Calculated properties

Within DD-RSH-CAM, MgH₅B (space group P6₁) is found to have a calculated minimum direct energy gap less the fundamental gap with the dielectric-dependent range-separated hybrid DD-RSH-CAM of 0.04 eV.

Within r2SCAN meta-GGA, Ba₂C₂O (space group P3̄m1) is found to have a formation energy from the elements of -1.04 eV per atom.

MnHfB₄ (space group Pbam) was studied in r2SCAN meta-GGA, where its calculated band gap E_g equals 0.00 eV.

Cu₅BSe₄ (space group I4̄2m) was studied in r2SCAN meta-GGA, where its total magnetic moment per atom equals 0.00 μB/atom.

Within PBE+U, VFe₂O₅ (space group C2/c) is found to have an average volume per atom of 12.7 Å^3/atom.

Rb3LiPd2O4 (space group P2/m) was studied in r2SCAN meta-GGA, where its total magnetic moment per atom equals 0.00 μB/atom.

CrTeO₃F₃ (space group R3) was studied in r2SCAN+U, where its modulus of rigidity (G) equals 60 GPa and its Young modulus equals 138 GPa.

HfMnO₃ (space group Cmcm) was studied in r2SCAN+U, where its calculated min. direct gap equals 2.56 eV.

Y₄BaSb₁₂ (space group Im3̄) was studied in r2SCAN meta-GGA, where its mass density equals 5.53 g cm⁻³, its energy above the convex hull of competing phases equals 312 meV atom⁻¹, its cohesive energy of the solid equals 3.40 eV per atom and its DOS(E_F) equals 0.44 per eV per atom.

Within r2SCAN meta-GGA, Cs₂ZrF₆ (cesium hexafluorozirconate) (space group Pnnm) is found to have an average volume per atom of 19.8 Å^3/atom. In the lab, Cs2ZrF6 (P-3m1) shows a volume of 19.81 Å³/atom (diffraction).

BiYRb₂S₄ (space group P2/m) was studied in r2SCAN+rVV10, where its average volume per atom equals 27.7 Å^3/atom.

Cu₇Pd₉ (space group Pm3̄m) was studied in r2SCAN meta-GGA, where its mass density equals 10.79 g cm⁻³, its energy above the convex hull of competing phases equals 20 meV atom⁻¹, its cohesive energy of the solid equals 4.10 eV per atom and its DOS(E_F) equals 0.74 per eV per atom.